{"compound": "Mg2AsP3", "space_group": "C2", "method": "PBEsol", "compression modulus [GPa]": 45}
{"compound": "CoPt8", "space_group": "I4/mmm", "system": "-0.75% biaxial strain parallel to (001)", "method": "r²SCAN+rVV10", "mean density of states in a window of roughly ±0.2 eV centred on EF [states/eV per atom]": 1.021, "spin polarisation near the Fermi level [%]": -17.18, "maximum local spin moment [Bohr magnetons]": 2.330, "E(ε) − E(0) [meV/atom]": 1.485, "mean in-plane stress (negative in compression) [GPa]": -2.295}
{"compound": "Y6AlGaSe4", "space_group": "C2/m", "method": "PET-OMAD-S (machine-learned potential)", "lowest q = 0 optical phonon frequency ν_opt (minus sign if imaginary) [1/cm]": 66.99}
{"compound": "monoclinic NO2", "system": "under an applied pressure of 2 GPa", "method": "PET-MAD-S 1.6+D3(BJ) (machine-learned potential)", "volume per atom [Å³/atom]": 11.3, "expt.": "NO2 (P21/c) at ambient pressure: volume 13.54 Å³/atom (228 K, diffraction)"}
{"compound": "Ga2TeS", "space_group": "R3m", "method": "HSE06+D3(BJ)", "lowest q = 0 optical phonon frequency ν_opt (minus sign if imaginary) [1/cm]": 60.76}
{"compound": "NaFePb2O6", "space_group": "R3", "method": "PBEsol", "remark": "doubtful", "compression modulus [GPa]": 79}
{"compound": "La2Pd2PBiO2", "space_group": "P4mm", "system": "at 10 GPa", "method": "PBEsol", "remark": "without LO-TO splitting", "top zone-centre optical mode [1/cm]": 406}
{"compound": "Ti4MoWAl6", "space_group": "C2/m", "system": "uniaxial strain ∥ [010]: +1.6%", "method": "r²SCAN", "a-axis lattice constant [Å]": 8.143, "b-axis lattice constant [Å]": 8.543, "c-axis length [Å]": 5.786, "D_calc [g/cm³]": 5.580, "average nearest-neighbor distance [Å]": 2.689, "minimum distance from W to its nearest neighbors [Å]": 2.679}